First-principles data

In experiments on Ca5(BO3)3F (Cm), the volume is 12.59 Å³/atom (diffraction). Ca5(BO3)3F [Cm, no. 8] was studied in MS2, where its volume equals 12.6 Å³ per atom.
γ-tin(IV) nitride was studied in PBE+D3, where its volume equals 13.3 Å³ per atom.
Experimentally, Tl3AsS4 (Pnma) has a volume of 27.39 Å³/atom (diffraction). Tl3AsS4 [Pnma, no. 62] was studied in HSE06+D3, where its volume equals 26.4 Å³ per atom.
As measured, RhGe (Pnma) has a volume of 15.01 Å³/atom (diffraction). Within optB88-vdW, rhodium germanide (RhGe) [Pnma, no. 62] is found to have a volume of 15.6 Å³ per atom.
Experiment gives NaF (Fm-3m) a volume of 12.49 Å³/atom (341 K, diffraction). Within DFT-r2SCAN, B1 sodium fluoride is found to have a volume of 12.1 Å³ per atom.
In the lab, BiSI (Pnma) shows a volume of 29.62 Å³/atom (diffraction). demicheleite-(I) (bismuth sulfide iodide) was studied in B3LYP (remark: it relaxed far from the starting structure), where its volume equals 42.4 Å³ per atom.
Experiment gives Ga2S3 (Cc) a volume of 21.34 Å³/atom (294 K, diffraction). Within LAK, monoclinic gallium sesquisulfide is found to have a volume of 22.7 Å³ per atom.
In experiments on Sr2MgSi2O7 (P-421m), the volume is 13.81 Å³/atom (293 K, diffraction). Sr-åkermanite (strontium magnesium disilicate) [P-421m, no. 113] was studied in optB86b-vdW, where its volume equals 13.9 Å³ per atom.
In experiments on Tl4Nb2S11 (P-1), the volume is 25.44 Å³/atom (diffraction). Tl4Nb2S11 [P-1, no. 2] was studied in AM05, where its volume equals 26.8 Å³ per atom.
Experimentally, PbS (Fm-3m) has a volume of 25.86 Å³/atom (120 K, diffraction). galena (PbS) [Fm-3m] was studied in r²SCAN+D3, where its volume equals 26.2 Å³ per atom.
In experiments on Si3N4 (P63/m), the volume is 10.39 Å³/atom (150 K, diffraction). gamma-Si3N4 [Fd-3m] was studied in B3LYP, where its volume equals 8.3 Å³ per atom.
Experiment gives Ba2CuTeO6 (I4/m) a volume of 13.50 Å³/atom (diffraction). Ba2CuTeO6 [C2/m, no. 12] was studied in PBE0, where its volume equals 14.2 Å³ per atom.
Experimentally, P4O10 (R3c) has a volume of 14.48 Å³/atom (diffraction). hexagonal P4O10 [R3c] was studied in optB88-vdW, where its volume equals 14.0 Å³ per atom.
In the lab, Fe2GeO4 (Fd-3m) shows a volume of 10.63 Å³/atom (diffraction). brunogeierite (iron orthogermanate) was studied in DFT-PBE, where its volume equals 10.8 Å³ per atom.
Within vdW-DF3-opt2, zinc phosphorus trisulfide (Zn2P2S6) [C2/m, no. 12] is found to have a volume of 19.7 Å³ per atom.
As measured, GdFe3(BO3)4 (R32) has a volume of 9.87 Å³/atom (297 K, diffraction). Within LAK, huntite-type gadolinium iron borate is found to have a volume of 10.2 Å³ per atom.
In experiments on KBr (Fm-3m), the volume is 35.94 Å³/atom (diffraction). rock-salt KBr [Fm-3m] was studied in DFT-PBEsol, where its volume equals 35.1 Å³ per atom.
As measured, SrSiO3 (C2/c) has a volume of 14.92 Å³/atom (293 K, diffraction). alpha-strontium metasilicate [C2/c, no. 15] was studied in LAK, where its volume equals 15.1 Å³ per atom.
As measured, Tl2Ba2CaCu2O8 (I4/mmm) has a volume of 14.52 Å³/atom (diffraction). Tl2Ba2CaCu2O8 [I4/mmm] was studied in PBE0, where its volume equals 14.9 Å³ per atom.
As measured, CuRh2S4 (Fd-3m) has a volume of 16.76 Å³/atom (diffraction). spinel CuRh2S4 [Fd-3m] was studied in DFT-r2SCAN, where its volume equals 16.8 Å³ per atom.
Measurements on Co3S4 (Fd-3m) find a volume of 14.91 Å³/atom (diffraction). tricobalt tetrasulfide (Co3S4) [Fd-3m, no. 227] was studied in DFT (LDA), where its volume equals 13.3 Å³ per atom.
In experiments on Rb2Cu2TiS4 (P42/mcm), the volume is 22.95 Å³/atom (153 K, diffraction). Within r²SCAN+D4, Rb2Cu2TiS4 [P42/mcm, no. 132] is found to have a volume of 22.7 Å³ per atom.
Experiment gives MgI2 (P-3m1) a volume of 34.18 Å³/atom (150 K, diffraction). CdI2-type magnesium iodide [P-3m1, no. 164] was studied in vdW-DF2, where its volume equals 37.8 Å³ per atom.
In experiments on RbTbSe2 (R-3m), the volume is 30.37 Å³/atom (153 K, diffraction). RbTbSe2 [R-3m, no. 166] was studied in vdW-DF2, where its volume equals 33.1 Å³ per atom.